Task: estimate the hybrid DFT (HSE06) result for O$_4$SiSn in Cmmm.
Answer: onset of strong absorption (10 per μm) 6.298 eV, reflectance at 589 nm 8.454 %, refractive index at 589 nm 1.820, extinction coefficient at 589 nm 0.000, refractive index at 193 nm 2.068 and extinction coefficient at 193 nm 0.169

Q: What does DFT (PBEsol) give for BiCaO$_4$Sb in C2/m (2 + 2 superlattice)?
A: The mean distance from Bi to its 3 nearest neighbours is 2.203 Å and the mean distance from Sb to its 3 nearest neighbours is 2.083 Å.

Task: estimate the hybrid DFT (HSE06) result for PdSbTm in F$\bar{4}$3m (remark: doubtful: the run may have ended in a false, metastable or unconverged electronic or spin state).
Answer: computed band gap 0.00 eV
Measurements on PdSbTm (F-43m) find a band gap of 0.09 eV (single crystal, Arrhenius fit of resistivity).

Q: What does DFT (PBEsol) give for CGaTi$_2$ in R3m?
A: The volume is 13.4 Å³ per atom.

Task: estimate the hybrid DFT (HSE06) result for Al$_2$AsSb in Cmmm (1 + 1 superlattice).
Answer: mean distance from Sb to its 4 nearest neighbours 2.657 Å

Q: What does DFT (PBEsol) give for TiRh4ZnCdAl in P4mm (2 + 2 superlattice)?
A: The density of states within about 0.4 eV of the Fermi level is 0.276 states/eV per atom.

Q: What does DFT (PBEsol) give for AuHf$_3$ in P4/mmm?
A: The volume is 20.0 Å³ per atom.

Task: estimate the WC result for Cr$_4$HfNb in F$\bar{4}$3m (remark: doubtful: it includes the strain energy of another functional's geometry).
Answer: formation energy -0.09 eV per atom